Computed values

Compound, Symmetry, System, Theory, Remark, Highest zone-center phonon [cm⁻¹], experimental value
C₈H₁₂, C2/c, at a pressure of 2 GPa, rVV10, without LO-TO splitting, 3154, -
SrSi2-type barium disilicide, -, biaxially strained by +1.5% in the (001) plane, r²SCAN, without LO-TO splitting, 344, "BaSi2 (orthorhombic, Pnma): highest zone-centre phonon = 486 cm⁻¹ (film, Raman microscopy)"
Pt₂Ni₃IrAl₆, Amm2, -, PET-OMat-S (machine-learned potential), without LO-TO splitting, 391, -
CsInBiH, P3m1, -, BLYP, without LO-TO splitting, 1235, -
Ti₃TaC₃, Cmcm, -, GGA-PBEsol, without LO-TO splitting, 686, -
RuCu₅, P4/mmm, -, PET-OMAD-S (machine-learned potential), without LO-TO splitting, 249, -
Co₂Cu₂GaSb, P6̄m2, -, MACE-MPA-0 (machine-learned potential), without LO-TO splitting, 254, -
Mn₂Al₂Si, P3̄m1, -, GGA-PBEsol, without LO-TO splitting, 401, -